SnTiO3 [P21/m], +2.4% biaxial strain in the (010) plane / rVV10 (remark: without LO-TO splitting) / highest zone-center phonon frequency: 748 cm-1; vs experiment: unstrained SnTiO3 (R-3): highest zone-centre phonon 706 cm⁻¹ (powder, 300 K, Raman)
monoclinic PbSnBa₂O₆ [C2/m], +2% uniaxial strain along [100] / HSE06 / theoretical smallest direct gap: 1.277 eV / energy relative to the unstrained cell: 3.601 meV/atom / uniaxial stress, positive in tension: 3.873 GPa